Simulation summary

formula	symmetry	case	functional	remark	result	expt.
Mo2N	R-3m	-0.75% biaxial strain in the (0001) plane	GGA-PBE	-	electronic density of states near the Fermi level (within about 0.2 eV) 0.572 states/eV per atom; ⟨v_F⟩ 3.992 10⁵ m/s; energy difference ΔE with respect to the unstrained lattice 2.238 meV atom⁻¹; mean in-plane stress (negative in compression) -3.940 GPa	-
LiZnAuSn	F-43m	at 3 GPa	WC	-	electronic density of states near the Fermi level (within about 0.2 eV) 0.232 states/eV per atom; ⟨v_F⟩ 10.65 10⁵ m/s	-
VNiF	R3m	-2.25% biaxial strain in the (0001) plane	GGA-PBE	-	electronic density of states near the Fermi level (within about 0.2 eV) 0.921 states/eV per atom; ⟨v_F⟩ 2.750 10⁵ m/s; energy difference ΔE with respect to the unstrained lattice 12.29 meV atom⁻¹; mean in-plane stress (negative in compression) -7.736 GPa	-
CoBr2	-	two-dimensional crystal	optB88-vdW	-	electronic density of states near the Fermi level (within about 0.2 eV) 0.841 states/eV per atom; spin polarisation of the electronic states near the Fermi level -54.43 %; largest local spin magnetic moment μ_spin 2.377 μB	-
Sc2HfMg	Pmm2, #25	at p = 8 GPa	SCAN	-	electronic density of states near the Fermi level (within about 0.2 eV) 1.155 states/eV per atom	-
TiCrCN	R3m, #160	-	AM05	-	electronic density of states near the Fermi level (within about 0.2 eV) 0.772 states/eV per atom; ⟨v_F⟩ 2.050 10⁵ m/s; spin polarisation of the electronic states near the Fermi level 41.95 %; largest local spin magnetic moment μ_spin 1.022 μB	-
Mn2LaGe2	I4/mmm, #139	-4.5% biaxial (001) strain at constant perpendicular cell length	DFT-LDA	-	electronic density of states near the Fermi level (within about 0.2 eV) 0.563 states/eV per atom; spin polarisation of the electronic states near the Fermi level 17.78 %; largest local spin magnetic moment μ_spin 1.619 μB; energy difference ΔE with respect to the unstrained lattice 70.36 meV atom⁻¹; mean in-plane stress (negative in compression) -16.37 GPa	unstrained Mn2LaGe2 (I4/mmm): ordered moment 3 μB (for Mn, 2 K, neutron diffraction)
HfWN2	P-6m2	-	r²SCAN	-	electronic density of states near the Fermi level (within about 0.2 eV) 0.278 states/eV per atom	-
Al3Cu2Ir	Cmmm, #65	-	r2SCAN+rVV10	-	electronic density of states near the Fermi level (within about 0.2 eV) 0.228 states/eV per atom	-
WZrS2Se2	-	two-dimensional crystal	optB88-vdW	doubtful	electronic density of states near the Fermi level (within about 0.2 eV) 0.546 states/eV per atom	-
SnVSe4	-	two-dimensional crystal, uniaxial ε = +1% along the shortest lattice translation	DFT-LDA	-	electronic density of states near the Fermi level (within about 0.2 eV) 0.435 states/eV per atom	-
Mo3LiS6	P-3m1, #164	at p = 3 GPa	r²SCAN	-	electronic density of states near the Fermi level (within about 0.2 eV) 0.511 states/eV per atom	-
Ta2Au2P3Cl3	Amm2, #38	-	revPBE	-	electronic density of states near the Fermi level (within about 0.2 eV) 0.399 states/eV per atom	-
Mo7Ti	C2/m, #12	uniaxial strain ∥ [001]: -1%	r²SCAN	-	electronic density of states near the Fermi level (within about 0.2 eV) 0.473 states/eV per atom; σ (uniaxial, tension positive) -2.491 GPa	-
PbTaSe2	P-6m2, #187	uniaxial strain ∥ [11-20]: -3%	GGA-PBEsol	-	electronic density of states near the Fermi level (within about 0.2 eV) 0.406 states/eV per atom; ⟨v_F⟩ 5.086 10⁵ m/s; σ (uniaxial, tension positive) -4.097 GPa	-
ZrRuNiSi2	I-4m2	-	DFT-LDA	-	electronic density of states near the Fermi level (within about 0.2 eV) 0.499 states/eV per atom	-